Simulation summary

| formula | symmetry | theory | result | measured |
|---|---|---|---|---|
| B1 O2 Rb1 | R-3c, #167 | r²SCAN | volume 16.1 Å³/atom | volume 16.12 Å³/atom (293 K, diffraction) |
| Nb14BeAl6C7 | P63/m | GGA-PBEsol | ΔE_f -0.53 eV per atom | - |
| NaSbO2(OH)2 | P-1 | r2SCAN+rVV10 | ΔE_f -1.52 eV per atom | - |
| F1 Li3 Po1 | Pm-3m, #221 | r2SCAN+rVV10 | crystal density 5.31 g cm⁻³; ΔE vs. competing phases 80 meV per atom; cohesive energy E_c 3.43 eV per atom | - |